Computed values

| Compound | Space group | Case | experiment | Method | Remark | Result |
|---|---|---|---|---|---|---|
| CoN | F-43m | at 6 GPa | CoN (zincblende, F-43m) at ambient pressure: a = 4.297 Å | r2SCAN | - | unit cell dimension a 4.185 Å; volumetric mass density 6.611 g/cm^3; average distance from each atom to its closest neighbor 1.812 Å; distance from nitrogen to the closest atom in its first coordination shell 1.812 Å; longest N bond length in the first coordination shell 1.812 Å; ΔV/V -2.089 % |
| Zr$_3$Ti$_6$CN$_2$ | No. 12 | - | - | r2SCAN | - | unit cell dimension a 7.710 Å; cell length b 8.572 Å; unit cell dimension c 5.600 Å; volumetric mass density 5.406 g/cm^3; average distance from each atom to its closest neighbor 2.127 Å; β angle of the conventional unit cell 94.12 deg |
| BaAu$_2$SiTe$_3$Se | No. 1 | uniaxial strain ε = -0.8% along [100] | - | HSE06 | - | unit cell dimension a 6.969 Å; cell length b 7.124 Å; unit cell dimension c 6.984 Å; volumetric mass density 6.491 g/cm^3; average distance from each atom to its closest neighbor 2.578 Å; distance from tellurium to the closest atom in its first coordination shell 2.525 Å |
| MgHfZn4 | P6/mmm | - | - | r2SCAN | - | unit cell dimension a 4.303 Å; unit cell dimension c 6.190 Å; volumetric mass density 7.769 g/cm^3; average distance from each atom to its closest neighbor 2.632 Å |
| Ba$_2$ZrSnO$_6$ | No. 225 | under 2 GPa pressure | - | r2SCAN | - | unit cell dimension a 8.304 Å; volumetric mass density 6.735 g/cm^3; average distance from each atom to its closest neighbor 2.241 Å; distance from oxygen to the closest atom in its first coordination shell 2.065 Å; longest O bond length in the first coordination shell 2.087 Å; ΔV/V -1.187 % |
| ScNb$_2$Mn$_3$ | No. 123 | under 8 GPa pressure | - | r2SCAN | doubtful: the cells may be in different spin or electronic states, so their differences needn't come from the stated change | unit cell dimension a 3.041 Å; unit cell dimension c 9.199 Å; volumetric mass density 7.722 g/cm^3; average distance from each atom to its closest neighbor 2.597 Å; distance from niobium to the closest atom in its first coordination shell 2.551 Å; longest Nb bond length in the first coordination shell 2.642 Å |
| Sr$_3$Cu$_2$O$_5$ | No. 71 | - | - | r2SCAN | - | unit cell dimension a 3.485 Å; cell length b 3.918 Å; unit cell dimension c 20.42 Å; volumetric mass density 5.598 g/cm^3; average distance from each atom to its closest neighbor 2.131 Å; mean interatomic distance between copper and its 4 nearest neighbouring atoms 1.954 Å |
| Cs2AgBiBr6 | Fm-3m | at 2 GPa | Cs2AgBiBr6 (cubic double perovskite, Fm-3m) at ambient pressure: a = 11.25 Å (powder X-ray diffraction) | HSE06 | - | unit cell dimension a 11.13 Å; volumetric mass density 5.117 g/cm^3; average distance from each atom to its closest neighbor 2.998 Å; distance from bismuth to the closest atom in its first coordination shell 2.808 Å; longest Bi bond length in the first coordination shell 2.808 Å; ΔV/V -7.271 % |
| Ga$_7$P$_2$As$_2$Sb$_3$ | No. 160 | - | - | r2SCAN | - | unit cell dimension a 4.109 Å; unit cell dimension c 70.56 Å; volumetric mass density 5.144 g/cm^3; average distance from each atom to its closest neighbor 2.464 Å |
| CsKRb2Li4Te4 | I4mm | - | - | r2SCAN | - | unit cell dimension a 7.010 Å; unit cell dimension c 16.04 Å; volumetric mass density 3.712 g/cm^3; average distance from each atom to its closest neighbor 3.139 Å; distance from cesium to the closest atom in its first coordination shell 3.759 Å; longest Cs bond length in the first coordination shell 3.786 Å |
| HgMg$_3$Se$_3$Te | No. 156 | - | - | HSE06 | - | unit cell dimension a 4.349 Å; unit cell dimension c 13.99 Å; volumetric mass density 4.624 g/cm^3; average distance from each atom to its closest neighbor 2.627 Å; distance from mercury to the closest atom in its first coordination shell 2.670 Å; longest Hg bond length in the first coordination shell 2.769 Å |
| AlB$_5$N$_6$ | No. 156 | under 10 GPa pressure | - | r2SCAN | - | unit cell dimension a 2.619 Å; unit cell dimension c 13.04 Å; volumetric mass density 3.540 g/cm^3; average distance from each atom to its closest neighbor 1.563 Å; distance from boron to the closest atom in its first coordination shell 1.517 Å; longest B bond length in the first coordination shell 1.602 Å |
| CaZnAl | No. 12 | - | - | r2SCAN | - | unit cell dimension a 10.56 Å; cell length b 4.491 Å; unit cell dimension c 7.321 Å; volumetric mass density 3.409 g/cm^3; average distance from each atom to its closest neighbor 2.778 Å; β angle of the conventional unit cell 132.0 deg |
| HfTeSe | No. 12 | - | - | r2SCAN+D3(BJ) | - | unit cell dimension a 14.51 Å; cell length b 3.871 Å; unit cell dimension c 6.681 Å; volumetric mass density 7.535 g/cm^3; average distance from each atom to its closest neighbor 2.736 Å; β angle of the conventional unit cell 115.2 deg |
| Al$_4$GeO$_8$ | No. 12 | - | Al4GeO8 (phase not stated): density 3.63 g/cm³ | r2SCAN | - | unit cell dimension a 11.73 Å; cell length b 2.911 Å; unit cell dimension c 9.144 Å; volumetric mass density 3.989 g/cm^3; average distance from each atom to its closest neighbor 1.793 Å; β angle of the conventional unit cell 124.6 deg |
| Ga$_3$Al$_2$AsSb$_4$ | No. 44 | uniaxial strain ε = +0.75% along [010] | - | HSE06 | - | unit cell dimension a 4.284 Å; cell length b 4.321 Å; unit cell dimension c 30.16 Å; volumetric mass density 4.909 g/cm^3; average distance from each atom to its closest neighbor 2.613 Å; distance from arsenic to the closest atom in its first coordination shell 2.523 Å |
| MgCd2Zn2O5 | R3m | -1% biaxial strain in the (10-10) plane | - | HSE06 | - | unit cell dimension a 3.368 Å; unit cell dimension c 41.48 Å; volumetric mass density 5.685 g/cm^3; average distance from each atom to its closest neighbor 1.999 Å; distance from cadmium to the closest atom in its first coordination shell 2.141 Å; longest Cd bond length in the first coordination shell 2.184 Å |
| Pd$_8$TeS | No. 81 | - | - | r2SCAN | - | unit cell dimension a 5.293 Å; unit cell dimension c 5.721 Å; volumetric mass density 10.48 g/cm^3; average distance from each atom to its closest neighbor 2.429 Å; distance from sulfur to the closest atom in its first coordination shell 2.398 Å; longest S bond length in the first coordination shell 2.433 Å |
| rhombohedral LAO | No. 167 | -4.5% biaxial strain parallel to (0001) | unstrained LaAlO3 (perovskite, R-3c): a = 3.791 Å (298 K, pseudocubic); unstrained LaAlO3 (rhombohedral perovskite, R-3c): density 6.51 g/cm³ | r2SCAN | - | unit cell dimension a 5.127 Å; unit cell dimension c 13.40 Å; volumetric mass density 6.987 g/cm^3; average distance from each atom to its closest neighbor 1.996 Å; distance from oxygen to the closest atom in its first coordination shell 1.854 Å; longest O bond length in the first coordination shell 1.854 Å |
| TaAgAl | No. 74 | - | - | r2SCAN | - | unit cell dimension a 5.195 Å; cell length b 5.225 Å; unit cell dimension c 7.187 Å; volumetric mass density 10.75 g/cm^3; average distance from each atom to its closest neighbor 2.701 Å |
| Al$_2$S$_2$ClBr | No. 8 | +1.2% biaxial strain parallel to (010) | - | HSE06+D3 | - | unit cell dimension a 14.30 Å; cell length b 3.667 Å; unit cell dimension c 6.817 Å; volumetric mass density 2.372 g/cm^3; average distance from each atom to its closest neighbor 2.206 Å; distance from bromine to the closest atom in its first coordination shell 2.242 Å |
| Sn$_2$Ge$_2$S$_3$Se | No. 8 | - | - | PBEsol | - | unit cell dimension a 13.29 Å; cell length b 3.949 Å; unit cell dimension c 6.930 Å; volumetric mass density 5.173 g/cm^3; average distance from each atom to its closest neighbor 2.632 Å; β angle of the conventional unit cell 100.2 deg |
| LiInSSe | No. 24 | uniaxial strain ε = -3% along [100] | - | r2SCAN | - | unit cell dimension a 5.611 Å; cell length b 5.961 Å; unit cell dimension c 11.62 Å; volumetric mass density 3.979 g/cm^3; average distance from each atom to its closest neighbor 2.477 Å; distance from selenium to the closest atom in its first coordination shell 2.544 Å |
| PNO | No. 9 | +1.5% biaxial strain parallel to (001) | - | r2SCAN | - | unit cell dimension a 6.647 Å; cell length b 6.664 Å; unit cell dimension c 4.617 Å; volumetric mass density 2.643 g/cm^3; average distance from each atom to its closest neighbor 1.568 Å; distance from nitrogen to the closest atom in its first coordination shell 1.553 Å |